Within r2SCAN meta-GGA, B8 AlAs is found to have an atomic volume of 18.1 Å3/atom. When AlAs (F-43m) is measured, the volume is 22.67 Å³/atom (diffraction).

Within PET-MAD-S 1.6+D3(BJ) (machine-learned potential), ordered ZnS0.5Se0.25Te0.25 [Pm, no. 6] (remark: without LO-TO splitting) is found to have a highest optical phonon frequency at Γ of 313 cm-1.